Computed values

compound  space group  system  theory  remark  result  experiment
ZnMgTeSe(01-18) surface  R3m  -  r2SCAN+rVV10  -  γ_surf 0.51 J/m^2  -
HoPdGa  Pnma  -  GGA-PBEsol  -  V/N 18.7 A^3/atom  -
SbSe2  C2/m  temperature: 300  Boltzmann equation in PET-MAD, on a structure that the potential relaxed and DFT didn't  -  average phonon linewidth as a percentage of frequency at room temperature from a BTE calculation with a machine learning potential (MLP) 9.33 %  -
InNi5La  P63/mmc  -  r²SCAN  the magnetic order is undecided  largest atomic magnetic moment 0.51 μ_B; volume magnetization μ0M 0.16 T; absolute spin polarisation at the Fermi level 38 %; energy of the lowest non-ferromagnetic order relative to the ferromagnetic state 1 meV per magnetic atom  -
Cu2Y3  Cmmm  -  r2SCAN+rVV10  -  net magnetization 0.00 μB/atom  -
La2SrSe4(112) surface  I-42d  -  r2SCAN+rVV10  -  γ_surf 0.80 J/m^2  -
Cd2SeS  I-42d  carriers: both  PBEsol, with HSE06's band energies  -  hole transport relaxation time τh 21 fs; p-type Seebeck coefficient magnitude predicted by that model for 10¹⁸ carriers/cm³ 480 μV K⁻¹; relative contribution of acoustic modes to the resistivity of holes, to the nearest 5% 5 %; hole density-of-states effective mass (HSE06 bands) 0.94 m0; ambipolar mobility 81 cm² V⁻¹ s⁻¹  -
VTe2  P-6m2  -  r2SCAN+rVV10  -  V/N 26.0 A^3/atom  VTe2 (C2/m): volume = 24.47 Å³/atom (diffraction)